Simulation summary

Task: estimate the r²SCANh result for CuTaO3 (space group R-3c, #167).
Answer: calculated lowest direct bandgap 1.76 eV, calculated band gap including spin-orbit coupling 1.67 eV, crystallographic density Dx 8.87 g/cc and formation energy with respect to competing phases 77 meV per atom
As measured, it has a band gap of 2.23 eV (powder, diffuse reflectance).

Task: estimate the HSE06 result for SrCuBSe3 (space group P6_3/m, #176).
Answer: static dielectric constant 8

Q: What does r²SCAN+rVV10 give for K4Pd (space group Cmcm)?
A: The transport spin polarization (negative if minority spins dominate) is 0.00 %, the √⟨v_F²⟩ is 5.97 10⁵ m/s, the minimum plasma energy ħω_p over all directions is 2.29 eV, the ρ × λ is 33.9 10⁻¹⁶ Ω m², the ρλ figure of merit along the optimum axis is 24.1 10⁻¹⁶ Ω m² and the ρ0λ along the worst transport axis is 56.7 10⁻¹⁶ Ω m².

Q: What does r2SCAN give for PrFeN2(131) (space group Cmcm, #63)?
A: The surface energy γ is 1.5 J m⁻².

Q: What does r2SCAN give for Cd2Te3O8(001) (space group C2, #5)?
A: The IP is 6.5 eV.

Task: estimate the r²SCAN+rVV10 result for the (10-10) surface of CsTl3Sn4S6 (space group R3) (remark: perhaps lowered by a distortion).
Answer: surface energy γ 0.2 J m⁻²

Task: estimate the r2SCAN result for calcite CaCO3 (space group R-3c, #167).
Answer: B0 83 GPa
When it is measured, the bulk modulus is 74.7 GPa (adiabatic).

Q: What does r2SCAN give for CsNaCaI3Br (space group Pnma, #62)?
A: The ΔEf is -1.8 eV atom⁻¹.